According to r²SCAN, Ga4ON3 in P-43m has a compression modulus of 166 GPa.

According to r²SCAN, In4LiSe5 in P-3m1 has a volume per atom of 29.0 Å³/atom.

At the r²SCAN level, Ta2OF4 in Im-3m shows a maximum local moment m_max of 0.13 μ_B, a μ0M of 0.08 T and a magnitude of the spin polarisation of the Fermi-level density of states of 62 %.

At the r2SCAN+rVV10 level, NbCu2CsTe4 in C2 shows a density of 5.64 g/cm^3, a formation energy with respect to competing phases of -15 meV per atom and a cohesive energy of 3.82 eV/atom.

At the HSE06 level, NaK2P in R3m shows a calculated direct gap Eg^dir of 1.05 eV.

At the r²SCAN level, MnMg6S8 in Fm-3m shows a calculated Kane energy EP of the lowest direct interband transition of 0.07 eV.

At the MS2 level, ilmenite-type TiSnO3 in R-3 shows a calculated direct gap Eg^dir of 1.92 eV.

At the r²SCAN level, Al3Zr3C in Fd-3m shows a volume per atom of 17.0 Å³/atom.

At the r2SCAN+rVV10 level, InCd2SbTe2 in Imm2 shows a density of 5.71 g/cm^3 and a cohesive energy of 2.57 eV/atom.

At the HSE06 level, ordered Mg0.75Hg0.25S in P-43m shows a calculated direct gap Eg^dir of 2.99 eV, a calculated band gap including spin-orbit coupling of 2.96 eV, a density of 3.56 g/cm^3 and a formation energy with respect to competing phases of 17 meV per atom.

At the r2SCAN+rVV10 level, Cd6Ba11Sb12 in C2/m (temperature: 300) shows a lattice thermal conductivity along the c axis at 300 K (BTE, r2SCAN) of 0.44 W/(m·K).

According to r²SCAN, TaHfPS in Imm2 has a shear elastic modulus of 115 GPa and a modulus of elasticity in tension of 286 GPa.

According to GGA-PBEsol, Ir2Al2Sr4SbAsO6 in P4mm has a shear elastic modulus of 59 GPa and a modulus of elasticity in tension of 150 GPa.

At the GGA-PBEsol level, Mg5TaN4 in P2/c shows a density of 4.67 g/cm^3, a formation energy with respect to competing phases of 49 meV per atom and a total DOS at the Fermi energy of 0.11 per eV per atom.

At the r²SCAN level, the (130) surface of Mg4GeSi in Cmmm shows a surface energy per unit area of 0.58 J m-2.

At the HSE06 level, BiTa3S6 in P6322 shows a volume per atom of 20.5 Å³/atom.

According to r²SCAN, BeSiF6 in R-3 (temperature: 300) has a lattice thermal conductivity along the c axis at 300 K (BTE, r2SCAN) of 5.81 W/(m·K).

At the r2SCAN, for the best-conducting or the mean polarisation level, Pr3SrTe4 in Pm-3m shows an energy of the lowest-lying plasmon mode for the most conducting or the mean polarization of 1.92 eV.

At the r2SCAN, intrinsic part, bands filled at 300 K level, Hf2BiN in P63/mmc shows a SHC for spin along the spin-current direction (r2SCAN) of 447 ħ/e S/cm and a spin Hall conductivity (r2SCAN) of -208 ħ/e S/cm.

At the r²SCAN level, the (12-32) surface of Hf3MoAl2 in P-3m1 shows a work function φ of 3.77 eV.

In experiments on MgS (Fm-3m), the volume is 17.61 Å³/atom (diffraction). According to r²SCAN, MgS in P63/mmc has a volume per atom of 21.1 Å³/atom.

According to r²SCAN, ScO in P63/mmc has a volume per atom of 11.1 Å³/atom.

According to r²SCAN, Sc4MgNa2Si8O24 in C2/m has a density of 3.03 g/cm^3, a formation energy with respect to competing phases of 33 meV per atom and a cohesive energy of 6.40 eV/atom.

According to r²SCAN, AlTiSi in Cmcm (spin-orbit: if heavy) has a phonon-limited resistivity along the most conductive direction at 300 K of 8.99 micro-ohm cm, a resistivity anisotropy ρ_max/ρ_min of 3.07, a phonon-limited resistivity at 77 K from the Ziman formula (r2SCAN, including any spin-orbit correction) of 1.14 micro-ohm cm, a d ln ρe-ph/dT at T = 300 K (r2SCAN, SOC-corrected where applicable) of 0.410 % per K, an electron Drude lifetime τD at T = 300 K from r2SCAN, with spin–orbit correction if any of 17.1 fs and a bare plasma frequency from the r2SCAN functional, after any correction for spin-orbit effects of 4.46 eV.